In experiments on unstrained CdO (Fm-3m), the volume is 12.94 Å³/atom (diffraction). MS-B86bl predicts that CdO [Fm-3m] (+2.4% biaxial strain in the (001) plane) has a volume per atom of 13.9 A^3/atom.

rev-vdW-DF2 gives cesium potassium palladium germanide (CsKPdGe2) [#187] a volume per atom of 43.6 A^3/atom.

GGA-PBEsol gives TlPbTeI [R3m] a volume per atom of 37.0 A^3/atom.

HISS predicts that BaSrMn2Sn2Sb2 [Amm2] has a volume per atom of 30.3 A^3/atom.

r²SCAN predicts that Sr4As2ClBr [P2/m] has a volume per atom of 32.3 A^3/atom.

When unstrained SnHgCu2Se4 (I-42m) is measured, the volume is 24.25 Å³/atom (diffraction). r²SCAN gives stannite SnHgCu2Se4 [#121] (+1% uniaxial strain along [110]) a volume per atom of 24.8 A^3/atom.

PET-MAD-S 1.6 (machine-learned potential) predicts that Rh7Sn intermetallic [#225] has a volume per atom of 14.3 A^3/atom.

DFT-LDA predicts that Al3NAs2 [#119] (+3% biaxial strain in the (001) plane) has a volume per atom of 17.6 A^3/atom.

PBEsol+D3 gives Sr2AsCl [R-3m] (+1% biaxial strain in the (0001) plane) a volume per atom of 29.8 A^3/atom.

AM05 predicts that Hg5S4Se [#139] has a volume per atom of 21.0 A^3/atom.

vdW-DF2 predicts that In2Ga3AsBi4 [#160] has a volume per atom of 37.9 A^3/atom.

r²SCAN predicts that rubidium niobium selenide (RbNbSe3) [#36] (-1% biaxial strain in the (001) plane) has a volume per atom of 29.1 A^3/atom.

r²SCAN gives HfNa2BrI5 [#107] a volume per atom of 45.7 A^3/atom.

r²SCAN predicts that zirconium titanium nitride (ZrTiN2) [#59] has a volume per atom of 10.8 A^3/atom.

rMS-RPBEl predicts that ZrTiAs [I4/mmm] (at 10 GPa) has a volume per atom of 16.6 A^3/atom.

MACE-MPA-0 (machine-learned potential) predicts that platinum cobalt silicide (PtCo2Si2) [#127] has a volume per atom of 11.9 A^3/atom.